Crystal & Space group & System & Functional & Remark & Result & measured \\
\hline
Se3 Si2 & P-31m, no. 162 & - & r²SCAN+rVV10 & - & density of states within about 0.2 eV of the Fermi level 0.362 states/eV per atom & - \\
Ag6 In1 Ni3 Sb1 & Cm, no. 8 & -0.5% [010] uniaxial strain & r²SCAN & - & density of states within about 0.4 eV of the Fermi level 0.484 states/eV per atom & - \\
Cd1 Ni7 & Fm-3m, no. 225 & - & MACE-MPA-0 (machine-learned potential) & - & shear modulus (Hill average) 77.74 GPa; Young's modulus (Hill average) 202.8 GPa; elastic constant C11 231.8 GPa; elastic constant C12 142.9 GPa; elastic constant C44 113.0 GPa; Poisson's ratio (Hill average) 0.304 & - \\
Hg1 Mg1 Te3 Zn1 & Imm2, no. 44 & - & SevenNet-l3i5+D3(BJ) (machine-learned potential) & - & lowest optical phonon at the zone centre (negative if imaginary) 23.09 cm⁻¹ & - \\
Ag3 Nb1 S3 Te1 & R3m, no. 160 & - & HSE06 & - & calculated smallest direct gap 2.736 eV & - \\
Rb2SrCdSb2 & P-4m2 & - & PET-OMAD-S (machine-learned potential) & - & formation energy -0.59 eV/atom & - \\
Br6 In2 Rb1 Y1 & R3, no. 146 & under biaxial strain of +1.6% in the (10-10) plane & HSE06 & - & calculated band gap 4.10 eV & - \\
WC-type ZrTe & - & +2.4% [11-20] uniaxial strain, lateral dimensions fixed & HSE06 & - & calculated band gap 0.00 eV & - \\
V2TiReS8 & Amm2 & - & r²SCAN & doubtful: it includes the strain energy of another functional's geometry & energy relative to the Pmm2 order with 57% unlike pairs 11.77 meV/atom & - \\
Mg4Li3Ge & R-3m & - & r²SCAN & - & calculated band gap 0.00 eV & - \\
Bi-IV & Cmce, no. 64 & - & PBEsol+D3(BJ) & - & calculated band gap 0.00 eV & Bi (phase not stated): band gap = 0.8 eV (monolayer, planar honeycomb bonded to SiC(0001), topologically nontrivial gap) \\
Co2 Cr1 Mo1 Ti4 & P4/mmm, no. 123 & - & r²SCAN & - & formation energy -0.21 eV/atom & - \\
Al2 La1 Y1 & Fm-3m, no. 225 & - & PET-OMat-S (machine-learned potential) & - & elastic Debye temperature 303.5 K & - \\
MgAg2GeTe4 & Ama2 & - & HSE06 & - & energy relative to the I-42m order -5.180 meV/atom & - \\
Nb1 Pt6 Sn1 & P4/mmm, no. 123 & - & r²SCAN & - & formation energy -0.52 eV/atom & - \\
Al1 Nb2 O8 V1 & Cm, no. 8 & AFM, alternating (110) planes & PBEsol & - & magnetic moment 0.00 μB/atom & - \\
IrGa4Al & I4/mcm & -3.6% biaxial strain in the (001) plane & N12 & - & calculated band gap 0.00 eV & - \\
Se1 Te3 Ti1 & Ama2, no. 40 & - & r²SCAN & - & elastic Debye temperature 214.5 K & - \\
O1 Sn3 & P4/mmm, no. 123 & - & HSE06 & doubtful & density of states within about 0.2 eV of the Fermi level 0.279 states/eV per atom; mean Fermi velocity 11.83 10⁵ m/s & - \\
LaYAl2O6 & Imm2 & at 9 GPa & vdW-DF-cx & - & electron effective mass 0.74 m_e & - \\
ordered Ba0.25Sr0.75Se0.25Te0.75 & Amm2, no. 38 & under biaxial strain of -2% in the (010) plane & r²SCAN & - & volume 36.3 Å³/atom & - \\
ordered In2Se0.5S0.5 & R-3m, no. 166 & pressurized to 4 GPa & r²SCAN & - & calculated band gap 0.00 eV & - \\
Al1 Zn1 Zr2 & P4/mmm, no. 123 & - & PBEsol & - & elastic Debye temperature 343.6 K & - \\
B2 TiRu & Pm-3m, no. 221 & - & PBEsol & - & volume 14.1 Å³/atom & volume = 14.47 Å³/atom (diffraction) \\